First-principles data

We ran PBE on diiron trioxide [R-3c] and found that its density of states within about 0.2 eV of the Fermi level is 0.784 states/eV per atom, its spin polarisation near the Fermi level is -99.32 % and its largest spin moment on one atom is 0.863 μB. Experimentally, Fe2O3 (α, corundum, R-3c) has an ordered moment of 5 μB (for Fe, approximate, neutron diffraction).
When Ag2Cl3 [R-3c] (lattice parameters set to Ag2Br3 values) is calculated with PBE, the density of states within about 0.2 eV of the Fermi level is 1.252 states/eV per atom.
When HfVGe2 [R-3m] is calculated with PBEsol, the density of states within about 0.2 eV of the Fermi level is 0.733 states/eV per atom, the mean Fermi velocity is 2.701 10⁵ m/s, the spin polarisation near the Fermi level is 18.04 % and the largest spin moment on one atom is 0.480 μB.
We ran PBE on VPt3 [Pm-3m] (-1% equibiaxial strain in (111)) and found that its density of states within about 0.2 eV of the Fermi level is 1.109 states/eV per atom, its spin polarisation near the Fermi level is 72.50 %, its largest spin moment on one atom is 1.430 μB, its energy relative to the unstrained cell is 4.615 meV/atom and its mean in-plane stress, positive in tension is -4.950 GPa. Measurements on unstrained VPt3 (phase not stated) find an ordered moment of 1 μB (for V, 1.7 K, atomically ordered).
When Co3Pt2Cu3 [P4mm] is calculated with r2SCAN, the density of states within about 0.2 eV of the Fermi level is 0.633 states/eV per atom, the spin polarisation near the Fermi level is -61.03 % and the largest spin moment on one atom is 2.054 μB.
We ran SCAN on PtCdPb [Imma] and found that its density of states within about 0.2 eV of the Fermi level is 0.348 states/eV per atom.
We ran PBE on TiVO4 [I-4m2] (+0.75% equibiaxial strain in (110)) and found that its density of states within about 0.2 eV of the Fermi level is 0.508 states/eV per atom, its spin polarisation near the Fermi level is 95.03 % and its largest spin moment on one atom is 0.962 μB.
When Ti2MoCu3 [P3m1] (at a pressure of 15 GPa) is calculated with r2SCAN, the density of states within about 0.2 eV of the Fermi level is 0.893 states/eV per atom.
When TiN [Fm-3m] (on the lattice of ZrN) is calculated with r2SCAN, the density of states within about 0.2 eV of the Fermi level is 0.592 states/eV per atom and the mean Fermi velocity is 5.435 10⁵ m/s.
When dinickel germanide [P6_3/mmc] is calculated with revPBE, the density of states within about 0.2 eV of the Fermi level is 0.648 states/eV per atom.
When CoNi3B2 [Fmm2] is calculated with LDA, the density of states within about 0.2 eV of the Fermi level is 0.763 states/eV per atom, the spin polarisation near the Fermi level is -14.07 % and the largest spin moment on one atom is 0.490 μB.
We ran PBE on TaRu [P4/mmm] (-1% equibiaxial strain in (110)) and found that its density of states within about 0.2 eV of the Fermi level is 0.981 states/eV per atom, its mean Fermi velocity is 4.933 10⁵ m/s, its energy relative to the unstrained cell is 3.124 meV/atom and its mean in-plane stress, positive in tension is -3.139 GPa.
We ran PBE on Fe2Co3Ga [P4/mmm] and found that its density of states within about 0.2 eV of the Fermi level is 0.501 states/eV per atom, its spin polarisation near the Fermi level is -30.29 % and its largest spin moment on one atom is 2.769 μB.
When VMoTe4 [P2/m] is calculated with PBEsol, the density of states within about 0.2 eV of the Fermi level is 0.592 states/eV per atom.
When 1T-titanium(IV) selenide (at a pressure of 1 GPa) is calculated with PBE+D3(BJ), the density of states within about 0.2 eV of the Fermi level is 0.315 states/eV per atom, the mean Fermi velocity is 4.354 10⁵ m/s, the Drude plasma energy (mean over directions) is 2.974 eV, the Drude plasma energy (in the basal plane) is 3.261 eV, the Drude plasma energy (along c) is 2.294 eV and the resistivity times mean free path, ρλ (mean over directions) is 28.21 10⁻¹⁶ Ω m². Experimentally, TiSe2 (P-3m1) at ambient pressure has a plasma energy of 0.992 eV (single crystal, in the basal plane, 300 K, Drude-Lorentz fit to infrared reflectance).
We ran LDA on γ′-NbCo3 (at a pressure of 7.5 GPa) and found that its density of states within about 0.2 eV of the Fermi level is 0.967 states/eV per atom, its mean Fermi velocity is 2.779 10⁵ m/s, its shear modulus (Hill average) is 160.3 GPa, its Young's modulus (Hill average) is 411.3 GPa, its elastic constant C11 is 468.9 GPa and its elastic constant C12 is 238.4 GPa.